Crystal  Space group  Case  lab value  Functional  Remark  Result
Bi2RuAlO6  C2/m  -  -  DFT (PBEsol)  -  magnetic moment per atom 0.1 μB per atom
Ba2TiSnO6  Pmm2  -  -  DFT (r2SCAN)  -  E_form -3.0 eV per atom
germanium oxide  Pa-3  -  GeO2 (P42/mnm): volume 9.21 Å³/atom (diffraction)  CHGNet 0.3.0+D3(BJ) (machine-learned potential)  -  cell volume per atom 9 A^3/atom
ordered Sn0.5Si0.5C  P-4m2  -  -  DFT (PBE)  -  lowest q = 0 optical phonon frequency ν_opt (minus sign if imaginary) 230.8 cm^-1; average electronic part of the relative permittivity 8.557; polarization-averaged long-wavelength refractive index 2.925
B20 nickel monosilicide  P2_13  -  NiSi (Pnma): volume 12.15 Å³/atom (diffraction)  DFT (PBEsol)  -  cell volume per atom 11 A^3/atom
mercury(II) sulfide  P3_121  -  a = 4.149, c = 9.495 Å (α, cinnabar), density 8.1 g/cm³ (trigonal, red, 293 K)  DFT (PBE)  -  unit-cell parameter a 3.965 angstrom; c 9.767 angstrom; mass per unit volume 8.718 g/cm3; mean nearest-neighbour distance 2.680 angstrom
Ge2SSeTe2  C2/m  -  -  SevenNet-0 (machine-learned potential)  doubtful: it relaxed to a cell whose proportions differ from the given one's by over 8%  E_form -0.1 eV per atom
BaTiO3  Amm2  +2% uniaxial strain along [010]  unstrained BaTiO3 (orthorhombic, Amm2): static permittivity 800 (213 to 268 K, approximate, below 1e8 Hz)  DFT (PBE)  -  εs 59